Computed values

Task: estimate the HSE06 result for CaNiSi2 (R-3m) (remark: without LO-TO splitting).
Answer: highest-frequency Γ mode without LO–TO splitting 341 1/cm

Task: estimate the MACE-MPA-0 (machine-learned potential) result for SrEu4Mg (P4/mmm) (remark: without LO-TO splitting).
Answer: highest-frequency Γ mode without LO–TO splitting 162 1/cm

Task: estimate the SevenNet-l3i5 (machine-learned potential) result for ordered Zr0.5Ti0.5PdCuAl (P-4m2) (remark: without LO-TO splitting).
Answer: highest-frequency Γ mode without LO–TO splitting 279 1/cm

Q: What does PET-OMAD-S (machine-learned potential) give for Y3Sb2Se (Immm) (remark: without LO-TO splitting)?
A: The highest-frequency Γ mode without LO–TO splitting is 195 1/cm.

Q: What does PET-MAD-S 1.6+D3(BJ) (machine-learned potential) give for C38H22 (P2_1/c) (under 1 GPa pressure) (remark: without LO-TO splitting)?
A: The highest-frequency Γ mode without LO–TO splitting is 3204 1/cm.

Q: What does PET-OMat-S (machine-learned potential) give for Ga5N2P3 (R3m) (remark: without LO-TO splitting)?
A: The highest-frequency Γ mode without LO–TO splitting is 589 1/cm.

Task: estimate the r2SCAN result for ScMnGa (P4/nmm) (remark: doubtful; without LO-TO splitting).
Answer: highest-frequency Γ mode without LO–TO splitting 245 1/cm

Task: estimate the PET-OMat-S (machine-learned potential) result for Zr4NiSi4 (C2/m) (remark: without LO-TO splitting).
Answer: highest-frequency Γ mode without LO–TO splitting 400 1/cm

Q: What does r2SCAN give for rocksalt lutetium bismuthide (-1.5% [001] uniaxial strain) (remark: without LO-TO splitting)?
A: The highest-frequency Γ mode without LO–TO splitting is 129 1/cm.

Task: estimate the EAM (force field) result for Ag5Al4 (P63/mcm) (remark: without LO-TO splitting).
Answer: highest-frequency Γ mode without LO–TO splitting 263 1/cm

Q: What does SevenNet-l3i5 (machine-learned potential) give for rock-salt InN (Fm-3m) (-2.4% biaxial strain in the (001) plane, other dimensions held) (remark: without LO-TO splitting)?
A: The highest-frequency Γ mode without LO–TO splitting is 348 1/cm.
When InN (F-43m) is measured, the highest zone-centre phonon is 457 cm⁻¹ (film, Raman scattering).

Task: estimate the PBEsol result for YPdAu4 (Cmcm) (remark: without LO-TO splitting).
Answer: highest-frequency Γ mode without LO–TO splitting 177 1/cm